DFT results

## HfNbRuZn (I4/mmm)
PBEsol results
energy of formation: -0.23 eV per atom

## VInSbF6 (P3), biaxial ε_∥ = +1%, (0001) plane
HSE12s results
net moment: 0.33 μB per atom

## NiCu4 (I4/m)
PBEsol results
remark: without LO-TO splitting
top optical phonon: 250 cm⁻¹

## BaNi2Ge2O7 (I4/mmm)
MS0 results
remark: not the ground state
net moment: 0.33 μB per atom

## Zr4CdAg (P4/mmm)
PBEsol results
lowest optical phonon at the zone centre (negative if imaginary): 62.11 cm⁻¹
resistivity from phonons at 300 K (in the basal plane): 48.40 μΩ cm
resistivity from phonons at 300 K (along c): 46.66 μΩ cm
electron-phonon coupling constant λ: 0.656
electrons' mean free path at 300 K: 4.046 nm

## La3YLu2Se3S3 (Cm)
BEEF-vdW results
volume: 24.5 Å³ per atom

## CsGaS2 (R-3m)
DD-PBE0 results
theoretical smallest direct gap: 2.943 eV

## ordered Na2InP0.5Sb0.5 (Amm2)
r2SCAN results
remark: without LO-TO splitting
top optical phonon: 215 cm⁻¹

## Ru2GaP (P4/mmm)
PBEsol results
elastic constant C13: 162.8 GPa
elastic constant C33: 380.2 GPa
elastic constant C44: 78.60 GPa
Drude plasma energy (mean over directions): 6.278 eV
Drude plasma energy (in the basal plane): 6.695 eV
Drude plasma energy (along c): 5.348 eV

## NbRuIr2 (P4/mmm)
PBEsol results
elastic Debye temperature: 462.2 K

## PtAu3 (C2/m)
HSE06 results
volume: 16.9 Å³ per atom

## La3Tl2Zn (P-3m1)
PBEsol results
density of states within about 0.4 eV of the Fermi level: 0.953 states/eV per atom
energy of mixing from LaTl and LaZn in the Pm-3m structure: 23.04 meV/atom

## KBaAs (F-43m)
SCAN results
theoretical band gap: 1.29 eV

## ordered Ga0.8Al0.2N (R3m)
r2SCAN results
lowest optical phonon at the zone centre (negative if imaginary): 91.64 cm⁻¹
mean lattice thermal conductivity at 300 K: 126.2 W/(m K)
lattice thermal conductivity across the c axis at 300 K: 145.1 W/(m K)
mean lattice thermal conductivity at 300 K with a single isotope of each element: 144.0 W/(m K)

## Ta4Nb4MnFe (Cmmm), uniaxial strain ε = +2.4% along [010]
r2SCAN results
volume: 16.6 Å³ per atom

## RuPdAs (F-43m)
PET-OMat-S (machine-learned potential) results
bulk modulus: 173 GPa

## BaSrAuZn (R3m)
SevenNet-l3i5 (machine-learned potential) results
energy of formation: -0.56 eV per atom

## RuRh3 (I4/mmm)
PBEsol results
energy of formation: 0.02 eV per atom

## Sc2AlF9 (P-3m1), -2.4% biaxial strain in (0001), no Poisson relaxation
r²SCAN+D3(BJ)-ATM results
remark: without LO-TO splitting
top optical phonon: 763 cm⁻¹

## NaBeP (P4/nmm)
r2SCAN results
energy of formation: -0.57 eV per atom

## CsInH4 (F-43m)
PBEsol results
volume: 21.2 Å³ per atom

## HgMgZnS3 (Cm)
r²SCAN+D4 results
theoretical band gap: 1.39 eV

## dhcp Pd (P63/mmc)
PBEsol results
mean Fermi velocity: 2.398 10⁵ m/s
Drude plasma energy (mean over directions): 5.774 eV
Drude plasma energy (in the basal plane): 6.348 eV
resistivity times mean free path, ρλ (mean over directions): 4.566 10⁻¹⁶ Ω m²
resistivity times mean free path, ρλ (in the basal plane): 3.959 10⁻¹⁶ Ω m²
resistivity times mean free path, ρλ (along c): 6.584 10⁻¹⁶ Ω m²
expt.: Pd (Fm-3m): plasma energy = 5.46 eV (Drude fit by eye to infrared optical constants), plasma energy = 6.5 eV (crystalline, Drude range up to 0.16 eV, damping 0.16 eV, optical)

## Sc3SbBi2 (P-3m1)
HSE06 results
volume: 26.4 Å³ per atom